trigonal NaLiZnS$_2$ in P3m1 by r²SCAN → calculated minimum vertical gap between the valence and conduction bands 2.47 eV; vs experiment: NaLiZnS2 (alloy, P-3m1): band gap 3.41 eV (UV-Vis transmission)
CuScO$_2$ grown at 1100 °C (anion share 0.75, Cu share 1) with Mg at a doping level of 10^20.7 cm⁻³ by VASP (PBEsol with hybrid band edges) → log₁₀ of the free-hole density n$_h$ in cm⁻³ 18.58, log10 concentration at the solubility limit (at./cm³) 20.78, chemical potential excess over saturation -0.0430 eV
hexagonal Au$_5$Sn(21$\bar{3}$0) slab in P$\bar{6}$2m by r²SCAN → surface energy 0.63 J/m^2
orthorhombic aluminum oxybromide (AlOBr) in Pmmn by r²SCAN+D4 → atomic volume 16.5 Å³ per atom
H|Si2|CH3 at +0.7% strain with 12×10¹² holes per cm² by Quantum ESPRESSO (PBE, charged gate) → gate electrode voltage -1.23 V, capacitive effective thickness 1.72 nm
hexagonal CeNiSi in P6$_3$/mmc by r²SCAN → density 6.75 g/cm³, formation energy with respect to competing phases 6 meV atom⁻¹, cohesive energy of the solid 5.17 eV per atom, density of states at the Fermi level 0.22 per eV per atom
alpha-strontium pyrovanadate by PBE0 → E$_{form}$ -2.91 eV per atom
zinc aluminate spinel by r²SCAN+rVV10 → net spin moment 0.00 μB per atom
tetragonal CsAgBr$_2$ in P$\bar{4}$m2, element: Ag, temperature: 600, vacancies: 0 by PET-MAD corrected by r²SCAN+rVV10, by classical dynamics → logarithm of the silver tracer diffusion coefficient D* (or its upper limit) in the pristine crystal at 600 K -4.93 log₁₀ of cm²/s, log₁₀ σ_Ag (ionic, 600 K, perfect crystal, MD with DFT-corrected potential, value or upper limit) -0.27 S/cm, E$_a$ for Ag diffusion (perfect lattice, DFT-corrected MLIP-MD) 0.13 eV
rhombohedral NaAcTe$_2$ in R$\bar{3}$m by r²SCAN+rVV10 → net spin moment 0.00 μB per atom
Ti2Cd3 in P-3m1 by r²SCAN+rVV10 → density 7.46 g/cm³, cohesive energy of the solid 2.74 eV per atom, density of states at the Fermi level 0.51 per eV per atom
monoclinic KHf$_2$Se$_4$ in P2/m by GGA-PBE → density 5.87 g/cm³, cohesive energy of the solid 4.83 eV per atom, density of states at the Fermi level 0.33 per eV per atom
orthorhombic NbNiB in Cmcm by r²SCAN → density 8.11 g/cm³, cohesive energy of the solid 6.35 eV per atom, density of states at the Fermi level 0.41 per eV per atom
cubic Bi$_3$ReO$_8$ in I2$_1$3 by HSE → calculated minimum vertical gap between the valence and conduction bands 3.90 eV
rhombohedral Eu$_2$BN$_2$Cl in R$\bar{3}$m by r²SCAN → atomic volume 19.7 Å³ per atom
Na-doped SnS (10^19.6 cm⁻³) grown at 700 °C with an anion share of 1 by VASP (PBEsol) → log₁₀ of the free-hole density n$_h$ in cm⁻³ 20.18, log10 concentration at the solubility limit (at./cm³) 20.73, chemical potential excess over saturation -0.405 eV
tetragonal Pt$_5$SnP(001) slab in P4/mmm by RPBE → E$_{ads}$(H) from RPBE -0.31 eV
LiAgF6 in P-31c, (11-20) surface, atoms: as cut by r²SCAN+rVV10 → E$_{vac}$ − E$_{VBM}$ (semilocal DFT) 7.41 eV, semi-local DFT electron affinity (EA) 5.43 eV
trigonal Ta$_6$C$_2$N(21$\bar{3}$1) slab in P$\bar{3}$1m by r²SCAN → surface energy 3.14 J/m^2
VV⁰ in 3C-SiC, 1.1% ¹³C and 4.7% ²⁹Si by VASP (PBE) and PyCCE → isotropic ¹³C hyperfine coupling constant A$_{iso}$ at C1 48.0 MHz, nuclear spin memories per defect 0.663, free-induction decay time T$_2$* 2.27 µs
+0.44%-strained GaP with magnesium doping of 1×10¹³ cm⁻³ by VASP (PBEsol) → binding energy (BE) 44.4 meV, rms radial extent 2.55 nm
cubic ZrOSe in P2$_1$3 by r²SCAN → E$_{form}$ -2.63 eV per atom
VPt in P4/mmm, (112) surface by GGA-PBE → work function 4.18 eV
SrLa3Ga6 in Amm2 by r²SCAN → net spin moment 0.00 μB per atom
LaNi2Si2 in I4/mmm, (103) surface, no spin by r²SCAN+rVV10 → work function 3.90 eV
Ca2HgBr6 in R-3, (0001) surface, against: CdTe by HSE06, with the vacuum from r²SCAN+rVV10 → HSE06 ionization potential 7.96 eV, EA (HSE06) 4.56 eV
Si: silicon with 2 C, 1 Ge and 1 H added, and 1 Si removed, in charge state −1, structure 1e8a7c by our DFT code (PBEsol) → total energy change from the initial state -0.55 eV
Tl2Mo9S11 in R-3c by r²SCAN → net spin moment 0.00 μB per atom
tetragonal La$_2$Sb in I4/mmm by r²SCAN → net spin moment 0.16 μB per atom
CdTe, doped with 10^20.2 cm⁻³ Sb and 10^17 cm⁻³ Cl, grown at 400 °C with anion share 0.3 and 10^0 bar of hydrogen by VASP (PBEsol) (remark: in holes, at the solubility limit) → log10 of the doping limit in cm⁻³ 15.27
monoclinic LiBaPtGe(10$\bar{1}$) slab in P2$_1$/m by GGA-PBE → surface energy 0.48 J/m^2
aluminum-doped GeO$_2$ containing 45 mol% SnO$_2$, with a dopant concentration of 10^15.85 cm⁻³, after growth in 10^−4 bar of hydrogen at 1000 °C and anion share 0.3 by VASP (PBEsol with hybrid band edges) (remark: hydrogen from H2 or its compound with the anion, whichever gives it the lower chemical potential) → E$_A$ − E$_V$ 0.632 eV